DFT results

At the WC level, ScTa3 [Fm-3m] shows a DOS near EF (about ±0.2 eV) of 1.579 states/eV per atom and an average electron speed at the Fermi level of 4.034 10⁵ m/s. At the DFT (PBEsol) level, Heusler MnNi2Sb [Fm-3m, No. 225] (+2% [001] uniaxial strain, lateral dimensions fixed) shows a mean nearest-neighbor separation of 2.603 angstrom, a shortest Sb–neighbor distance in the first coordination shell of 2.603 angstrom and a largest Sb–ligand distance in the first coordination shell of 2.603 angstrom. At the HSE06+BSE level, monoclinic C2H4N2O2 [P21/c, No. 14] (P = 3 GPa) shows a binding energy Eb of the lowest-energy direct exciton of 1.472 eV and a refractive index at 589 nm including excitonic effects of 1.874. At the PET-OMAD-S (machine-learned potential) level, wurtzite magnesium sulphide [P63mc, No. 186] (initially wurtzite) shows an atomic volume of 23 Å3/atom. In experiments on MgS (Fm-3m), the volume is 17.61 Å³/atom (diffraction). At the DFT (PBEsol) level, CrFe3S6 [R-3] shows a calculated bandgap energy of 0.0 eV. According to hybrid DFT (HSE06), tetragonal Li2O8IBr [I-4m2, No. 119] has an atomic volume of 14 Å3/atom. At the hybrid DFT (HSE06) level, La12PdAuIn4 [P-62m] (-2.25% biaxial strain in the (0001) plane, other dimensions held) shows a calculated bandgap energy of 0.0 eV. According to DFT (PBEsol), tetragonal FeCoPd6 [P4/mmm, No. 123] (P = 10 GPa) has a magnetic moment per atom of 0.9 μ_B/atom.